First-principles data

Au2InSeS2 (Cc) was studied in mBEEF, where its N(E) within ~0.4 eV of EF equals 0.187 states/eV per atom.

Mn4N (Pm-3m) (+3% biaxial strain in the (110) plane) was studied in LDA, where its average volume per atom equals 10.1 Å^3/atom. When unstrained Mn4N (Pm-3m) is measured, the volume is 11.57 Å³/atom (diffraction).